MgMn3SeSTe2 (Pm) by AM05+U+SOC (remark: not the ground state) => net magnetic moment 1.87 μB/atom
HfAl2Mn3 (P4/mmm) by rMS-RPBEl => net magnetic moment 1.42 μB/atom
MnGaGe (P4/nmm), -1.6% [100] uniaxial strain by BEEF-vdW => net magnetic moment 0.73 μB/atom; vs lab value: unstrained MnGaGe (P4/nmm): saturation moment per atom 0.5533 μB (4.2 K, saturation magnetization)
Na2MoBr6 (R-3), -4.5% uniaxial deformation along [11-20], cell otherwise fixed by DFT (LDA) => net magnetic moment 0.22 μB/atom
Ti4S3O3 (C2) by PBEsol+SOC => net magnetic moment 0.06 μB/atom
MnBeGeSiAs4 (I-4) by rSCAN => net magnetic moment 0.62 μB/atom
full-Heusler HfCo2Ga, -3% [111] uniaxial strain by BEEF-vdW => net magnetic moment 0.25 μB/atom; vs lab value: unstrained HfCo2Ga (Fm-3m): saturation moment per atom 0.135 μB (at 4.2 or 5 K)
Cu3Au-type VPt3, +1% [111] uniaxial strain by MN15-L (remark: doubtful) => net magnetic moment 0.36 μB/atom; vs lab value: unstrained VPt3 (Pm-3m): saturation moment per atom 0.025 μB (4.2 K, high-field magnetization to 150 kOe)
HfFeIrAl (F-43m), at the lattice parameters of HfFeIrIn by PBEsol+SOC => net magnetic moment 0.00 μB/atom
VSn2Se4Te2 (C2/m), at the lattice parameters of VPt2Se4Te2 by hybrid DFT (HSE06) => net magnetic moment 0.22 μB/atom
MoSnO2 (C2/m) by DFT (LDA) => net magnetic moment 0.00 μB/atom
CeSH (P63/mmc), on the lattice of CeSeH by DFT (r2SCAN) => net magnetic moment 0.33 μB/atom
cubic BaFeO3, pressurized to 1.5 GPa by WC => net magnetic moment 0.70 μB/atom; vs lab value: BaFeO3 (cubic perovskite, Pm-3m) at ambient pressure: saturation moment per atom 0.7 μB (powder, in a saturating field, magnetisation)
CaZrCo2 (P4/mmm) by HSE12s => net magnetic moment 0.58 μB/atom
La2AlNiO6 (C2/m) by hybrid DFT (HSE06) => net magnetic moment 0.10 μB/atom
RbNiSbF6 (P3) by PBEsol0 => net magnetic moment 0.22 μB/atom
Cu2NiPt (P4/mmm), at the lattice parameters of Cu2NiCo by r2SCAN-L => net magnetic moment 0.00 μB/atom
Zr3MnO (Pm-3m) by revTPSS => net magnetic moment 0.58 μB/atom
NbAl2Mn3 (P4/mmm), at the lattice parameters of HfAl2Mn3 by DFT-PBEsol (remark: doubtful: it relaxed to a cell whose proportions differ from the given one's by over 8%) => net magnetic moment 0.64 μB/atom
gadolinium oxyfluoride (GdOF) (P4/nmm) by DFT-PBEsol => net magnetic moment 2.33 μB/atom
Sc3CoIn2 (P4/mmm), +2.4% equibiaxial strain in (110), other strain components zero by DFT-PBEsol => net magnetic moment 0.06 μB/atom
Co2Al2GaSi (Imma) by DFT (LDA) => net magnetic moment 0.00 μB/atom
rhombohedral lanthanum ferrite, -3% [0001] uniaxial strain by optB86b-vdW => net magnetic moment 0.65 μB/atom; vs lab value: unstrained LaFeO3 (orthorhombic perovskite, Pnma): saturation moment per atom 0.0088 μB (single crystal, in a saturating field, weak ferromagnetic moment of canted antiferromagnet)
ZrCo2Al (I4/mmm) by DFT (LDA) => net magnetic moment 0.19 μB/atom; vs lab value: ZrCo2Al (Fm-3m): saturation moment per atom 0.1975 μB